formula  symmetry  theory  unoccupied 4f state energy measured from the Fermi energy [eV]  rare-earth valence (Hubbard-I)
SmAsS  Pnma  the Hubbard-I limit (on PBEsol, with multiplets scaled to measurement)  2.15  3